DFT results

| compound | space group | case | functional | remark | result | measured |
|---|---|---|---|---|---|---|
| Sn2PbBaO6 | Amm2 | - | GW (G₀W₀@PBE) | - | computed minimum vertical band gap 3.090 eV | - |
| Cd2SeTe | P-4m2 | - | DFT (PBE) | doubtful: it includes the strain energy of another functional's geometry | heat of formation -0.59 eV/atom | - |
| Ruddlesden-Popper SnSr2O4 | I4/mmm | biaxial ε∥ = +1.2%, (100) plane | SevenNet-0 (machine-learned potential) | - | volume 15.7 Å³ per atom | - |
| C15 NbCr2 | Fd-3m | +1% biaxial strain in the (001) plane | SevenNet-l3i5 (machine-learned potential) | - | volume 14.1 Å³ per atom | unstrained NbCr2 (Fd-3m): volume = 14.13 Å³/atom (diffraction) |
| Al3In3Ni4 | P2/m | ε_[100] = -1.2%, uniaxial | MACE-MPA-0 (machine-learned potential) | - | ΔE vs. the undeformed cell 1.523 meV atom⁻¹; uniaxial stress σ (positive in tension) -2.598 GPa | - |
| TiBa3O5 | I4/mcm | at 8 GPa | HSE06 hybrid DFT | - | computed minimum vertical band gap 3.966 eV | - |
| ZnLiSb | P4/nmm | - | LAK | doubtful | DOS within ~0.2 eV of EF 0.036 states/eV per atom | - |
| wurtzite AlAs | P6_3mc | biaxial ε∥ = -3%, (10-10) plane | SevenNet-l3i5+D3(BJ) (machine-learned potential) | - | volume 22.0 Å³ per atom | unstrained AlAs (F-43m): volume = 22.67 Å³/atom (diffraction) |
| Cd6S2Se3Te | P31m | +2.4% strain along the [0001] axis, no transverse cell relaxation | HSE06@PBE | - | computed minimum vertical band gap 1.532 eV | - |
| Sn2SSe3 | - | sheet, on the lattice of W2SSe3 | r2SCAN meta-GGA | doubtful: a control may not isolate what it is meant to, or may not be quite as described | ⟨dNN⟩ 2.511 Å; thickness excluding van der Waals radii 7.215 Å; mean distance d_avg of the 6 nearest atoms from the Sn site 2.956 Å | - |
| In4AlP5 | R3m | - | DFT (PBEsol) | - | average electron effective mass 0.08 m₀ | - |
| HfGeSiO6 | P2 | - | HSE06@PBE | - | computed band gap Eg 6.29 eV | - |
| Hf2BiKO6 | Pmm2 | ε_[010] = -1.5%, uniaxial | SCAN | doubtful | average electron effective mass 1.26 m₀ | - |
| GeSb2O6 | R3 | - | HSE06 hybrid DFT | - | computed minimum vertical band gap 3.136 eV | - |
| C15 Co2Hf | - | ε_[001] = +3%, uniaxial | DFT (PBE) | - | DOS within ~0.2 eV of EF 1.284 states/eV per atom; spin polarisation near the Fermi level -46.31 %; largest atomic spin magnetic moment 0.799 μ_B; ΔE vs. the undeformed cell 6.610 meV atom⁻¹; uniaxial stress σ (positive in tension) 5.286 GPa | - |
| Cr2FeKO8 | C2/m | biaxial ε∥ = -2%, (001) plane | DFT (PBE) | - | cell length a 8.766 Å; unit-cell parameter b 5.418 Å; c-axis length 7.978 Å; theoretical density 2.873 g/cm3; ⟨dNN⟩ 1.779 Å; shortest bond length from Cr to its first coordination sphere 1.620 Å | - |
| GeSSe | Cc | - | PET-OMAD-S (machine-learned potential) | - | volume 25.1 Å³ per atom | - |
| Zr3O | R32 | - | DFT (PBE) | - | volume 18.1 Å³ per atom | Zr3O (R-3c): volume = 17.83 Å³/atom (diffraction) |
| SnGe3SSe3 | Pm | ε_[010] = +1.2%, uniaxial | HSE06@PBE | - | computed minimum vertical band gap 1.364 eV | - |
| Hf2TiNbN4 | Pmmm | - | RPBE | - | computed band gap Eg 0.00 eV | - |
| ZrNb2 | I4/mmm | - | DFT (PBEsol) | - | theoretical density 8.096 g/cm3; ⟨dNN⟩ 2.833 Å; cell length a 3.336 Å; c-axis length 10.21 Å; mean distance d_avg of the 13 nearest atoms from the Nb site 3.046 Å | - |
| FeB-type TiSi | Pnma | - | PET-OMat-S (machine-learned potential) | - | min. optical phonon freq. at Γ (imag. as negative) 167.9 1/cm | - |
| K2NiF4-type Ca2GeO4 | I4/mmm | at 15 GPa | DFT (PBEsol) | - | cell length a 3.624 Å; c-axis length 11.40 Å; theoretical density 4.809 g/cm3; ⟨dNN⟩ 1.929 Å; shortest bond length from O to its first coordination sphere 1.812 Å; maximum first-shell O–neighbour separation r_max 1.874 Å | Ca2GeO4 (K2NiF4 type, I4/mmm) at ambient pressure: a = 3.7, c = 11.88 Å (298 K, X-ray powder diffraction), density = 4.42 g/cm³ (298 K, X-ray density, X-ray powder diffraction) |
| TiZrHf2O8 | P-42m | -1.5% biaxial (001) strain at constant perpendicular cell length | DFT-LDA | doubtful | mh* (harmonic average over directions) 2.323 m₀; ΔE vs. the undeformed cell 9.791 meV atom⁻¹ | - |
| AlGaNAs | P3m1 | biaxial ε∥ = -1%, (0001) plane | SevenNet-0 (machine-learned potential) | - | ΔE vs. the undeformed cell 1.310 meV atom⁻¹; half-trace of the in-plane stress tensor (compression negative) -1.194 GPa | - |
| Pb2AsI | Amm2 | - | rev-vdW-DF2 | - | cell length a 4.575 Å; unit-cell parameter b 4.485 Å; c-axis length 12.86 Å; theoretical density 7.758 g/cm3; ⟨dNN⟩ 2.960 Å; shortest bond length from Pb to its first coordination sphere 2.693 Å | - |
| B2 AlCo | Pm-3m | - | DFT (PBEsol) | - | volume 11.3 Å³ per atom | - |
| Sn2AuRh | P-3m1 | - | r2SCAN meta-GGA | - | DOS within ~0.2 eV of EF 0.415 states/eV per atom; mean carrier speed at the Fermi energy 8.664 10⁵ m/s | - |
| FePtNi4 | P3m1 | -0.5% biaxial strain in the (0001) plane | DFT (PBE) | - | computed band gap Eg 0.00 eV | - |
| Hf2SrBaO6 | Imm2 | - | DFT (PBEsol) | without LO-TO splitting | top zone-centre optical mode 816 1/cm | - |
| AlGaPSb | Pmm2 | - | DFT (PBE) | - | heat of formation -0.29 eV/atom | - |
| monoclinic HfO2 | P2_1/c | -2.25% biaxial (001) strain at constant perpendicular cell length | MACE-MPA-0 (machine-learned potential) | - | ΔE vs. the undeformed cell 20.09 meV atom⁻¹; half-trace of the in-plane stress tensor (compression negative) -12.60 GPa | - |